Simulation summary

Within r2SCAN, α-quartz beryllium difluoride is found to have a B0 of 24 GPa. In experiments on BeF2 (amorphous), the bulk modulus is 19 GPa (adiabatic).

Within r2SCAN, Nb6PdPt (Pm-3) is found to have a B0 of 206 GPa.

SSeZn2 (P-4m2) was studied in r2SCAN, where its B0 equals 71 GPa.

Within r2SCAN+U, PbMnO(BO3) (Pnma) is found to have a B0 of 65 GPa.

monoclinic wolframite scandium orthoniobate was studied in r2SCAN, where its B0 equals 180 GPa.

Within r2SCAN, Co5Si3 (P6_3/mcm) is found to have a B0 of 197 GPa.

Al2Hf6Ni (P-62m) was studied in r2SCAN, where its B0 equals 126 GPa.

In5Se6 (C2/m) was studied in r2SCAN+rVV10, where its B0 equals 51 GPa.

Within r2SCAN, D8m pentatungsten trisilicide is found to have a B0 of 288 GPa.

Within r2SCAN, SrI2 (Pnma) is found to have a B0 of 16 GPa.

Within r2SCAN+rVV10, BeHgSe2 (I-42d) is found to have a B0 of 66 GPa.

Within r2SCAN, clinocervantite (antimony(III,V) oxide) is found to have a B0 of 103 GPa. When it is measured, the bulk modulus is 105 GPa (powder, 296 K, synchrotron XRD in a diamond anvil cell).